First-principles data

## trigonal Ga2AlP2As (space group P3m1), -1% strain applied along the [1-100] axis
GGA-PBE results
V/N: 21.9 Å3/atom

## rhombohedral Ga2In2PSb3 (space group R3m)
GGA-PBEsol results
E_form: -0.05 eV atom⁻¹

## monoclinic Y2GaVO7 (space group Cm), -2.25% strain applied along the [010] axis
LDA results
remark: doubtful
conduction-band effective mass: 3.58 m₀

## hexagonal IrBC (space group P63mc)
GGA-PBEsol results
mean density of states in a window of roughly ±0.2 eV centred on E_F: 0.439 states/eV per atom

## L12 AgPt3 (space group Pm-3m)
rSCAN results
mean density of states in a window of roughly ±0.2 eV centred on E_F: 0.885 states/eV per atom
mean Fermi speed: 4.373 10⁵ m/s

## SnGeTe2, two-dimensional (2D) nanosheet, ε_biax = +2% in plane
GGA-PBEsol results
remark: doubtful
electron affinity: 3.37 eV

## monoclinic In4GaAs3Sb2 (space group Cm), (010) in-plane biaxial strain of +0.8%
PET-OMAD-S+D3(BJ) (machine-learned potential) results
E_strained − E_unstrained: 1.084 meV per atom
mean in-plane stress σ_∥ (positive = tensile): 0.759 GPa

## tetragonal hafnium dioxide
SevenNet-0 (machine-learned potential) results
V/N: 11.3 Å3/atom
measured: HfO2 (P21/c): volume = 11.53 Å³/atom (diffraction)